First-principles data

[MEAM (force field)] fcc Pd, at 3 GPa: volume per atom = 14 Å³/atom; vs lab value: Pd (Fm-3m) at ambient pressure: volume = 14.75 Å³/atom (diffraction)
[MACE-MPA-0+D3(BJ) (machine-learned potential)] ScYAl2O6 (space group Imm2) (remark: without LO-TO splitting): maximum zone-center phonon frequency (no LO-TO splitting) = 764 cm⁻¹
[PET-OMat-S+D3(BJ) (machine-learned potential)] LuScB2S6 (space group R-3): lowest optical phonon frequency at Γ (imaginary shown as negative) = 39.76 cm⁻¹
[SevenNet-l3i5 (machine-learned potential)] LiNbO3 (space group Pnma): volume per atom = 11 Å³/atom; vs lab value: LiNbO3 (R3c): volume = 10.61 Å³/atom (293 K, diffraction)